crystal; symmetry; case; theory; mean atomic volume [Å^3/atom]; measured
IrAg6; I4/mmm, tetragonal; -; PET-OMat-S (machine-learned potential); 17.2; -
Pd2Ni; P-3m1, trigonal; -; PET-OMat-S (machine-learned potential); 14.0; -
Mo2GaC; R-3m, rhombohedral; -; hybrid DFT (HSE06); 13.3; -
Ni3Se4; Fd-3m; -; HSE12s; 17.1; Ni3Se4 (C2/m): volume 16.79 Å³/atom (diffraction)
Zr3CoBi; P21/m, monoclinic; -; SG4; 20.6; -
CaNb2S6; C2/m, monoclinic; -; DFT (r2SCAN); 24.5; -
VPd5; Cmmm, orthorhombic; -; PET-OMat-S (machine-learned potential); 14.9; -
Ca2CrN3; P-1; -; MACE-MPA-0 (machine-learned potential); 13.8; volume 13.78 Å³/atom (173 K, diffraction)
Mo2NbSnS8; Amm2; -; r²SCAN+D3(BJ); 19.7; -
GST124 (GeSb2Te4); R3m, rhombohedral; -1.2% uniaxial strain along [11-20]; rev-vdW-DF2; 31.5; -
GaScO3; R3m, rhombohedral; -; DFT (PBEsol); 11.6; -
SrNi2O6; P-31m, trigonal; -; DFT (r2SCAN); 12.2; -
CuFePb; P4/nmm; -; DFT (r2SCAN); 16.9; -
CO2; P42/mnm; -; rev-vdW-DF2; 14.2; CO2 (Pa-3): volume 14.82 Å³/atom (150 K, diffraction)
ScInTe2; R-3m, rhombohedral; -; vdW-DF; 34.0; -
Y3LuSc2O9; P3m1; -; hybrid DFT (HSE06); 12.5; -